Computed values

BiNbC2 in R3m, #160, two-dimensional crystal, 2 ML / optB88-vdW / calculated bandgap energy: 0.00 eV
ω-Ti / RPBE / calculated bandgap energy: 0.00 eV; vs lab value: Ti (P63/mmc): band gap = 0 eV (a metal, no gap)
Cd3SeTe2 in P3m1 / PBE0@PBE / calculated bandgap energy: 1.61 eV
GeBi2Te4 in R-3m, #166 / DFT (r2SCAN) / calculated bandgap energy: 0.73 eV; vs lab value: optical gap = 0.23 eV (298 K)
CsCl-type RuSi in Pm-3m, (110) surface, 16.6 Å film / DFT-PBE / calculated bandgap energy: 0.00 eV; vs lab value: bulk RuSi (P213): band gap = 0.31 eV (activated resistivity)
GeSiO4 in P-421m, #113, (1 0 0) face, 8.7 Å slab / DFT-PBE / calculated bandgap energy: 2.90 eV
CaCo2O4 in Cmcm / r2SCAN+rVV10 / calculated bandgap energy: 0.79 eV
Hf2TiS6 in C2/m / HSE03 / calculated bandgap energy: 0.88 eV
In3Al2As4P in P1, #1 / PBEsol+D3(BJ) / calculated bandgap energy: 0.55 eV
beta-MgCl2 in P-3m1, #164 / DFT (LDA) / calculated bandgap energy: 4.76 eV; vs lab value: MgCl2 (R-3m): band gap = 7.5 eV (estimated from Cl K X-ray emission and absorption spectra)
BiSbSe2Te in R3m, sheet, 1 layer / PBEsol+D3 / calculated bandgap energy: 0.88 eV; vs lab value: bulk BiSbSe2Te (alloy, R-3m): band gap = 0.26 eV (5 K, onset of infrared transmittance)
brookite TiO2 in Pbca, #61 / HSEsol / calculated bandgap energy: 3.75 eV; vs lab value: band gap = 3.1 eV (brookite)
InAlP2 in Pmn21, #31 / hybrid DFT (HSE06) / calculated bandgap energy: 2.28 eV; vs lab value: Al0.5In0.5P (alloy, F-43m): smallest direct gap = 2.69 eV (film, 5 K)
CrB-type NiB, (0 0 1) face, 10.4 Å slab / DFT (r2SCAN) / calculated bandgap energy: 0.00 eV; vs lab value: bulk NiB (Cmcm): band gap = 0 eV (metallic, no gap)
PdTeSe in P3m1, #156, (11-20) face, 7.8 Å slab / rev-vdW-DF2 / calculated bandgap energy: 0.00 eV
InGaAlAs3 in Pm, #6 / DFT (r2SCAN) / calculated bandgap energy: 0.88 eV
Al2GaAs3 in Imm2, #44, (0 1 0) face, 6.1 Å slab / HSE06@PBE / calculated bandgap energy: 0.98 eV
GaS in R-3m, #166 / HSE06@PBE / calculated bandgap energy: 2.24 eV; vs lab value: GaS (3-layer polytype, R-3m): band gap = 2.55 eV (film, room-temperature photoluminescence)
HfZrSe2Te2 in Pm, #6, two-dimensional crystal, 3 ML / DFT-PBEsol / calculated bandgap energy: 0.00 eV
NaNbO3 in R3c / DFT (LDA) / calculated bandgap energy: 2.56 eV; vs lab value: NaNbO3 (Pbcm): optical gap = 3.5 eV (at an unstated temperature, by electron energy-loss spectroscopy, on a polycrystal)
RuPdGe2 in P21, #4, (1 0 0) face, 4.9 Å slab / DFT-PBE (remark: doubtful: the gap is so narrow that the bands may be crossed or inverted) / calculated bandgap energy: 0.12 eV
Ga3PSb2 in Imm2, #44 / HSE06@PBE / calculated bandgap energy: 0.78 eV
TaMo in Cmmm, #65, (1 0 0) face, 9.7 Å slab / DFT (r2SCAN) / calculated bandgap energy: 0.00 eV
stishovite (SiO2) in P42/mnm, #136, (1 1 0) face, 14.8 Å slab / HSE06@PBE / calculated bandgap energy: 5.91 eV; vs lab value: bulk SiO2 (P42/mnm): optical gap = 8.75 eV (single crystal, 290 K, optical absorption threshold)
Hg2MgSeTe2 in I-4m2 / PBEsol+D3(BJ) / calculated bandgap energy: 0.00 eV
MgZnS2 in Cm / HSE06@PBE / calculated bandgap energy: 3.98 eV
MgV2O6 in Amm2 / hybrid DFT (HSE06) / calculated bandgap energy: 3.63 eV
TiVGe4 in F222, #22 / DFT (r2SCAN) / calculated bandgap energy: 0.00 eV
trigonal LiNbO3, (11-20) face, 7.6 Å slab / HSE06@PBE / calculated bandgap energy: 4.63 eV; vs lab value: bulk LiNbO3 (trigonal, R3c): band gap = 4.0 eV
SrNi2Ge2 in I4/mmm, #139, (1 0 0) face, 6.2 Å slab / vdW-DF-C09 / calculated bandgap energy: 0.00 eV; vs lab value: bulk SrNi2Ge2 (ThCr2Si2 type, I4/mmm): band gap = 0 eV (a metal, no gap)
ZrSnGe2O8 in P-1, #2 / PBE0 / calculated bandgap energy: 5.04 eV
wurtzite ZnSe in P63mc, #186, (10-10) face, 6.9 Å slab / HSE06@PBE / calculated bandgap energy: 2.86 eV; vs lab value: bulk ZnSe (wurtzite, P63mc): band gap = 2.8 eV